When InAl2N3 [P3m1, no. 156] is calculated with PET-OMat-S (machine-learned potential), the volume is 12 Å³/atom.

Experimentally, SiO2 (C2221) has a volume of 15.08 Å³/atom (diffraction). When SiO2 [C2221, no. 20] is calculated with Vashishta (force field), the volume is 14 Å³/atom.

When ordered Hf0.5Ti0.5NBr [P21/m, no. 11] is calculated with PBE+D3(BJ), the volume is 20 Å³/atom.

When MgGeCSe [Pmm2, no. 25] is calculated with rSCAN, the volume is 18 Å³/atom.

When Ti6NbMoCo16 [I-42m, no. 121] is calculated with SevenNet-l3i5 (machine-learned potential), the volume is 12 Å³/atom.

Measurements on BP (F-43m) find a volume of 11.77 Å³/atom (diffraction). We ran revPBE+D3 on zinc-blende BP [F-43m] and found that its volume is 12 Å³/atom.

When CaY2Te3Se [Pm, no. 6] is calculated with PET-OMat-S (machine-learned potential), the volume is 33 Å³/atom.

We ran GGA-PBE on TiRuV2O6 [R3, no. 146] and found that its volume is 10 Å³/atom.

We ran PET-OMAD-S (machine-learned potential) on ordered Zr0.5Ti0.5Ge [Amm2, no. 38] and found that its volume is 17 Å³/atom.

Experiment gives TiAg (P4/mmm) a volume of 17.17 Å³/atom (diffraction). When TiAg [P4/nmm] is calculated with LDA, the volume is 16 Å³/atom.

Experiment gives LiBO2 (P21/c) a volume of 9.26 Å³/atom (diffraction). We ran GGA-PBE on LiBO2 [I-42d] and found that its volume is 7 Å³/atom.

We ran r²SCAN on InGaNAs [R3m, no. 160] and found that its volume is 19 Å³/atom.

We ran PET-MAD-S 1.6 (machine-learned potential) on LuNi2B2C [I4/mmm] and found that its volume is 10 Å³/atom.

We ran rigid-ion Morse (force field) on TiSnSi2O8 [P3m1, no. 156] and found that its volume is 21 Å³/atom.

In experiments on PtTe2 (P-3m1), the volume is 24.43 Å³/atom (diffraction). When moncheite (PtTe2) is calculated with GGA-PBE, the volume is 26 Å³/atom.

As measured, CdS (F-43m) has a volume of 24.81 Å³/atom (diffraction). When zinc-blende CdS [F-43m] is calculated with PET-OMat-S (machine-learned potential), the volume is 26 Å³/atom.

When ZnGeO3 ilmenite is calculated with rigid-ion Morse (force field), the volume is 10 Å³/atom.

We ran GGA-PBE on Ni6MoSi6 [P6/mmm, no. 191] and found that its volume is 12 Å³/atom.

Experimentally, La2NiO4 (Cmce) has a volume of 13.44 Å³/atom (diffraction). When La2NiO4 [Fmmm] is calculated with revPBE (remark: doubtful), the volume is 15 Å³/atom.

Experiment gives AlAs (F-43m) a volume of 22.67 Å³/atom (diffraction). When SC16 AlAs is calculated with r²SCAN, the volume is 21 Å³/atom.

We ran rev-vdW-DF2 on SnBiSbTe4 [R3m, no. 160] and found that its volume is 33 Å³/atom.

When TiO2 (P42/mnm) is measured, the volume is 10.40 Å³/atom (diffraction). When TiO2 [Pnma, no. 62] is calculated with Buckingham (force field) (remark: doubtful: it relaxed to a cell whose proportions differ from the given one's by over 8%), the volume is 17 Å³/atom.

When Mg2SnSiN4 [Pc] is calculated with SevenNet-0 (machine-learned potential), the volume is 13 Å³/atom.

Measurements on InSb (F-43m) find a volume of 33.85 Å³/atom (diffraction). We ran GGA-PBE on InSb-I and found that its volume is 37 Å³/atom.

When Sn3O4 [P42/mbc, no. 135] is calculated with MACE-MPA-0 (machine-learned potential), the volume is 17 Å³/atom.

We ran PET-OMat-S (machine-learned potential) on TiNb3Ru6Al2 [P-3m1, no. 164] and found that its volume is 15 Å³/atom.

When WO2 (P21/c) is measured, the volume is 11.09 Å³/atom (diffraction). We ran AM05 on rutile WO2 [P42/mnm] and found that its volume is 11 Å³/atom.

In experiments on LaCoO3 (Pm-3m), the volume is 11.15 Å³/atom (diffraction). When LaCoO3 [R-3c, no. 167] is calculated with GGA-PBE, the volume is 11 Å³/atom.

When Ni8As6BiSb [Fmm2] is calculated with SevenNet-l3i5 (machine-learned potential), the volume is 16 Å³/atom.

When Al5GaNP2As3 [Cm] is calculated with PET-MAD-S 1.6 (machine-learned potential), the volume is 20 Å³/atom.

Measurements on Zr2Ni (I4/mcm) find a volume of 18.32 Å³/atom (diffraction). When C16 Zr2Ni [I4/mcm, no. 140] is calculated with GGA-PBE, the volume is 18 Å³/atom.

When MgZnSe2 [P3m1] is calculated with PET-MAD-S 1.6 (machine-learned potential), the volume is 25 Å³/atom.